Hg3S4Se2Zn3 in P3m1 was studied in r²SCAN, where its mean atomic volume equals 23.8 A^3/atom.

AuBiS in P1 was studied in r²SCAN, where its mean atomic volume equals 27.8 A^3/atom.

Within r²SCAN, BePb3Sn2Te6 in C2/m is found to have a mean atomic volume of 32.1 A^3/atom.

Experiment gives C4HClN2S2 (P21/c) at ambient pressure a volume of 16.40 Å³/atom (100 K, diffraction). Within r2SCAN+D3(BJ), C4HClN2S2 in P21/c (at a pressure of 0.5 GPa) is found to have a mean atomic volume of 15.4 A^3/atom.

Within DFT-LDA, Cu2ZnSiTe2Se2 in Fmm2 (at 8 GPa) is found to have a mean atomic volume of 21.2 A^3/atom.

Within GGA-PBEsol, AsSSc3Se in Imm2 ((001) biaxial strain, ε = -0.5%) is found to have a mean atomic volume of 18.7 A^3/atom.

Experiment gives unstrained MoNi4 (I4/m) a volume of 11.66 Å³/atom (diffraction). D1a MoNi4 ((110) biaxial strain, ε = +2%) was studied in PET-OMAD-S (machine-learned potential), where its mean atomic volume equals 11.5 A^3/atom.

AlIn4P4Sb in Imm2 ((001) biaxial strain, ε = +1.5%) was studied in LAK, where its mean atomic volume equals 27.6 A^3/atom.

Within HSE, C2GaHf4In in R-3m is found to have a mean atomic volume of 16.9 A^3/atom.

Measurements on unstrained ZnAl2O4 (Fd-3m) find a volume of 9.44 Å³/atom (diffraction). Within HSE, ZnAl2O4 spinel in Fd-3m (-0.5% uniaxial strain along [110]) is found to have a mean atomic volume of 9.4 A^3/atom.

Within GGA-PBEsol, TaWRhNi5 in Amm2 is found to have a mean atomic volume of 12.1 A^3/atom.

Within r²SCAN, Mg2MoN4Zr in P2/m is found to have a mean atomic volume of 10.6 A^3/atom.